Benchmark for Na3AgO2 (Ibam)

Volume. Calculations give 14.44 Å³/atom with r2SCAN, 15.32 Å³/atom with MACE-MPA-0 (machine-learned potential), 14.49 Å³/atom with PBEsol, 14.38 Å³/atom with MS0, 14.23 Å³/atom with r2SCAN+rVV10, 14.63 Å³/atom with HSE06, 15.16 Å³/atom with PBE and 15.04 Å³/atom with vdW-DF-cx. Experiment gives 14.68 Å³/atom (diffraction) and 14.74 Å³/atom (diffraction).